Simulation summary

crystal	symmetry	system	method	remark	result	lab value
MnFe3	P4/mmm	(110) in-plane biaxial strain of -2%	MEAM (force field)	-	strain-induced change in total energy 6.081 meV/atom; average in-plane stress (σxx + σyy)/2 (tensile > 0) -3.897 GPa	-
In3AlPAs3	R3m	(0001) in-plane biaxial strain of +0.75%	DFT-LDA	-	volume per atom 25.8 Å3/atom	-
Hf2SSe3	-	freestanding sheet, in-plane strain: +1.5%, biaxial	HSE06@PBE	-	IP 6.31 eV	-
RbGaCuN2	P-4m2	-	DFT (PBEsol)	-	near-Fermi-level density of states (DOS, window half-width ≈ 0.2 eV) 0.760 states/eV per atom	-
zircon-type ScPO4	I41/amd	+1% biaxial strain in the (001) plane	DFT (PBE)	-	strain-induced change in total energy 1.149 meV/atom; average in-plane stress (σxx + σyy)/2 (tensile > 0) 2.075 GPa	-
PtNiGeSi	Pm	(001) in-plane biaxial strain of -1.5%	PET-OMat-S (machine-learned potential)	-	strain-induced change in total energy 4.691 meV/atom; average in-plane stress (σxx + σyy)/2 (tensile > 0) -3.517 GPa	-
YAl3Ga2N6	P3m1	-1.2% biaxial strain in the (0001) plane	PET-OMat-S (machine-learned potential)	-	lowest ω_opt(Γ) (< 0 if imaginary) 79.98 1/cm	-
Ba2CoB6O12	R-3	-	DFT (PBEsol)	-	a-axis length 7.052 Å; c 16.45 Å; crystal density 4.151 g/cm3; mean nearest-neighbour (NN) spacing 1.520 Å	a = 7.072, c = 16.738 Å (diffraction structure determination)
GeSnO4	Cmmm	-	revPBE	-	heat of formation -1.37 eV/atom	-
CsRbCuInCl6	F-43m	-	DFT (PBEsol)	-	heat of formation -1.41 eV/atom	-
In3PAs2	I-4m2	(001) in-plane biaxial strain of +3%	SevenNet-l3i5 (machine-learned potential)	without LO-TO splitting	highest phonon wavenumber at q = 0 (without LO–TO splitting) 301 1/cm	-
Sn3TiS4Se4	P-3m1	-	PET-OMAD-S+D3(BJ) (machine-learned potential)	-	compression modulus 44 GPa	-
Ge2Sb2STe4	Cm	-	HSE06 hybrid DFT	-	calculated Eg (direct) 0.647 eV	-
CrWHfN3	P3m1	-	r2SCAN meta-GGA	not the ground state	calculated band gap Eg 0.00 eV	-
rutile titanium dioxide	-	(100) in-plane biaxial strain of +1.5%	DFT (PBE)	without LO-TO splitting	highest phonon wavenumber at q = 0 (without LO–TO splitting) 758 1/cm	unstrained TiO2 (rutile, P42/mnm): highest zone-centre phonon 826 cm⁻¹ (B2g, highest Raman-active mode)
diamond-cubic germanium	Fd-3m	-	PBE0	-	calculated Eg (direct) 0.711 eV	-